Computed values

We ran PBE on Y2Mg2Ru (#139) and found that its calculated band gap E_g is 0.00 eV.

When tetragonal thallium monoselenide (#140) is calculated with HSE06, the calculated band gap E_g is 0.48 eV. When it is measured, the band gap is 0.74 eV.

When K2MnCrF6 (I4/mmm) is calculated with r2SCAN, the calculated band gap E_g is 0.25 eV.

When IrSi3As3 (Cm) is calculated with HSE06, the calculated band gap E_g is 1.56 eV. As measured, it has a band gap of 1.2 eV (powder, diffuse reflectance).

When cesium dichloroiodide (#166) is calculated with HSE06, the calculated band gap E_g is 3.34 eV.

We ran HSE06 on AgYCdTe3 (#160) and found that its calculated band gap E_g is 1.67 eV.

We ran r2SCAN on MnFe2Se4 (#23) and found that its calculated band gap E_g is 0.20 eV.

When K2NaAlH6 (#225) is calculated with HSE06, the calculated band gap E_g is 3.49 eV.

When Hg2CdTe3 (#36) is calculated with HSE06, the calculated band gap E_g is 0.52 eV.

We ran r²SCAN+rVV10 on Th3ReSi4Cl (P-3m1) and found that its calculated band gap E_g is 0.00 eV.

When LiCuPt6O8 (Pm-3) is calculated with r2SCAN, the calculated band gap E_g is 0.00 eV.

When CsGeIO6 (#149) is calculated with r²SCAN+rVV10, the calculated band gap E_g is 3.44 eV.